Compound, Space group, System, Method, Remark, Average volume per atom [A^3/atom], experiment
Ga2Sn4BiAs, Aem2, under biaxial strain of +1.2% in the (001) plane, HSE, -, 31.9, -
VCoGe2, P4/nmm, -1% biaxial strain in the (001) plane, SevenNet-l3i5 (machine-learned potential), -, 13.9, -
TlKIn2O2, Cm, pressurized to 6 GPa, GGA-PBEsol, -, 18.6, -
Fe3Sn2, R-3m, +3% strain applied along the [0001] axis, PET-OMat-S (machine-learned potential), -, 16.6, -
RbCrSe2, C2/c, -, SevenNet-0 (machine-learned potential), -, 33.1, -
Ir2NiAg3, C2/m, -, HSE, -, 15.0, -
Sn3Ge4Si3, Imm2, +1.5% biaxial strain in the (001) plane, r²SCAN, -, 25.8, -
VW3S4Te4, Pm, -, r2SCAN+D3(BJ), -, 21.8, -
TaMo15, Pm-3m, under biaxial strain of +1% in the (001) plane, EAM (force field), -, 15.9, -
ZnZrO3 (zinc zirconate), I4/mcm, -, BLYP, -, 13.2, -
K2In2IBr5, P1, -, GGA-PBEsol, -, 36.4, -
Ti3Nb2V2, C2/m, -, GGA-PBEsol, -, 15.8, -
CoAg5, Cmmm, -, GGA-PBEsol, not the ground state, 15.8, -
LaInOSe2, Aem2, -, PBEsol+D3(BJ), -, 21.9, -
Ir5Pd, P4/mmm, -, HSE, -, 14.1, -
ordered Ga0.5Al0.5Sb0.625As0.375, P3m1, -, optPBE-vdW, -, 27.9, -
ordered CoPSe0.75S0.25, R3, under biaxial strain of +1% in the (11-20) plane, r²SCAN, -, 14.4, -
ScHfN, P-6m2, pressurized to 7.5 GPa, GGA-PBEsol, -, 14.3, -
CaMgF4, Cmcm, -, GGA-PBEsol, -, 13.1, -
Ag3SO4F, P-43m, -, HSE, -, 14.3, -
BaSrTl4O4, P2/m, -, r2SCAN+rVV10, -, 21.4, -
MgAg2Sn, P4/mmm, -, r²SCAN, -, 19.4, -
KF, Fm-3m, -, DFT-LDA, -, 17.0, volume 19.11 Å³/atom (diffraction)
C5H5NO3S, P21/c, pressurized to 1.5 GPa, HSE06+D3, -, 9.1, "C5H5NO3S (P21/c) at ambient pressure: volume 10.26 Å³/atom (298 K, diffraction)"
LiGe6, Cmcm, -, HSE, -, 21.9, -
Zr2Sn3Se10, C2/m, -, r2SCAN+D3(BJ), -, 26.2, -
Co3Ni, I4/mmm, -, SevenNet-0 (machine-learned potential), -, 10.9, -
Ti2Cr2N3, I4/mmm, -, r²SCAN, -, 9.7, -
HfWTi3C5, R3m, -, MS0, -, 10.6, -
ordered Si0.5Ge0.1Sn0.4, R3m, under biaxial strain of +1% in the (10-10) plane, PET-MAD-S 1.6 (machine-learned potential), -, 26.5, -
InAl3Sb3As, P3m1, -, GGA-PBEsol, -, 28.9, -
Ti2CoGe2, C2/m, at 15 GPa, r²SCAN, -, 13.6, -